Calculated properties

Compound & Space group & Case & Method & Remark & Result & lab value \\
\hline
hcp Ti & - & - & MS-B86bl & - & DOS within ~0.4 eV of E$_F$ 1.198 states/eV per atom & - \\
Ni$_3$GaTe$_2$ & - & freestanding sheet & r2SCAN+rVV10 & - & electron work function 4.39 eV & - \\
A15 V$_3$Si & - & - & rVV10 & - & DOS within ~0.4 eV of E$_F$ 1.261 states/eV per atom & - \\
ordered Ba$_{0.5}$Sr$_{0.5}$C$_2$ & C2/m & 2:2 superlattice & DFT (PBEsol) & doubtful & hole effective mass m$_h$* harmonically averaged over directions 3.002 m_0 & - \\
CsAuTe & Cmcm & - & DFT (r2SCAN) & - & formation energy per atom -0.82 eV per atom & - \\
Sb$_3$Te$_2$ & R-3m & - & PET-OMat-S (machine-learned potential) & doubtful: it relaxed to a cell whose proportions differ from the given one's by over 8% & volume per atom 32.3 A^3/atom & - \\
Po$_3$Bi$_2$ & - & freestanding sheet & r2SCAN+D3(BJ) & - & E$_{vac}$ − E$_{VBM}$ 5.06 eV & - \\
LuScMn$_2$Ru$_2$Si$_4$ & C222 & - & hybrid DFT (HSE06) & - & DOS within ~0.4 eV of E$_F$ 0.276 states/eV per atom; spin polarization around the Fermi energy 8.79 %; maximum local spin moment 3.518 Bohr magnetons & - \\
ZrNiAuAl & P-3m1 & - & DFT (r2SCAN) & - & a 4.260 Å; cell parameter along the c axis 8.396 Å; theoretical density 9.411 g/cm3; mean NN distance 2.559 Å; average distance from Zr to the nearest atom 2.536 Å & - \\
AgGaSeS & Pmm2 & 3:3 superlattice & SevenNet-0+D3(BJ) (machine-learned potential) & - & G$_{VRH}$ 13.84 GPa; Hill-averaged Young's modulus 38.54 GPa; ν$_H$ 0.392; longitudinal wave speed c$_L$ in a polycrystal 3.853 km/s; transverse wave speed c$_T$ in a polycrystalline solid 1.622 km/s; θ$_D$ from the mean sound velocity 192.7 K & - \\
ordered Ag$_2$In$_{0.5}$Ga$_{0.5}$ & Amm2 & 1:1 superlattice & r2SCAN+SOC & - & DOS within ~0.4 eV of E$_F$ 0.267 states/eV per atom & - \\
BSe & - & freestanding sheet, bilayer, one layer rotated by 180°, Se at the hollow site & HSE06+D3 & - & E$_{vac}$ − E$_{VBM}$ 6.03 eV & - \\
ordered Nb$_2$Te$_2$Se$_{0.5}$S$_{0.5}$ & Cm & 1:1 superlattice & GAM & - & DOS within ~0.4 eV of E$_F$ 0.404 states/eV per atom & - \\
ordered Al$_{0.5}$Ga$_{0.5}$N & P3m1 & 2:2 superlattice & DFT (r2SCAN) & - & B$_0$ 204 GPa & - \\
Y2CrFeIn & Pmmm & 1 + 1 superlattice & DFT (PBEsol) & - & θ$_D$ from the mean sound velocity 298.1 K & - \\
YNiPtB$_2$C & Cmmm & 2:2 superlattice & r2SCAN+rVV10 & - & volume per atom 11.7 A^3/atom & - \\
CaAu$_2$Sn$_2$ & C2/m & - & hybrid DFT (HSE06) & - & formation energy per atom -0.48 eV per atom & - \\
ZrTiSi & P4/nmm & 1:1 superlattice & DFT (PBEsol) & - & volume per atom 17.4 A^3/atom & - \\
LaBr2I & P21/m & - & DFT (PBEsol) & - & formation energy per atom -2.06 eV per atom & - \\
Mo$_2$CoPt & I4/mmm & - & BEEF-vdW & - & DOS within ~0.4 eV of E$_F$ 0.898 states/eV per atom & - \\
ordered GaTe$_{0.5}$Se$_{0.5}$ & - & freestanding sheet, 2L, θ = 180°, Se atop Te & r2SCAN+D3(BJ) & doubtful & E$_{vac}$ − E$_{CBM}$ 3.63 eV & - \\
CaLiGa3 & I-4m2 & - & hybrid DFT (HSE06) & - & DOS within ~0.4 eV of E$_F$ 0.295 states/eV per atom & - \\
Sr$_2$Fe$_2$BiAsN & Cm & 1:1 superlattice & DFT (r2SCAN) & not the ground state; doubtful & formation energy per atom -0.44 eV per atom & - \\
Zr$_8$FeNiCo$_2$ & P42$_1$2 & 2:2 superlattice & MACE-MPA-0 (machine-learned potential) & - & volume per atom 18.6 A^3/atom & - \\
NbAs & I4$_1$md & - & DFT (r2SCAN) & - & volume per atom 17.6 A^3/atom & volume 17.39 Å³/atom (diffraction) \\
Mo$_2$RhCu$_5$ & Amm2 & - & PET-OMat-S (machine-learned potential) & - & volume per atom 13.2 A^3/atom & - \\
TiSnSe4 & C2/m & - & r2SCAN+D3(BJ) & - & a 13.67 Å; unit cell dimension b 3.677 Å; cell parameter along the c axis 6.550 Å; theoretical density 5.506 g/cm3; mean NN distance 2.600 Å; lattice parameter β (conventional cell) 117.9 degrees & - \\
CaCe$_3$S$_4$ & Cmmm & - & DFT (PBEsol) & - & calculated energy band gap 0.00 eV & - \\
ZrRhPdAg & Pmmm & - & PBEsol+DMFT & - & largest persistent d-electron local moment in the paramagnet 0.027 Bohr magnetons; largest instantaneous d-shell magnetic moment 1.169 Bohr magnetons; quasiparticle mass enhancement 1/Z 1.013 & - \\
Sr$_2$MnZnO$_2$S$_2$ & P3m1 & - & PBEsol+DMFT & - & largest persistent d-electron local moment in the paramagnet 4.779 Bohr magnetons; largest instantaneous d-shell magnetic moment 4.802 Bohr magnetons & - \\
Cd$_2$MgSe$_2$Te & Imm2 & - & DFT (PBEsol) & - & volume per atom 29.6 A^3/atom & - \\
BaCu3Si & P4/nmm & - & SevenNet-0 (machine-learned potential) & - & formation energy per atom -0.20 eV per atom & - \\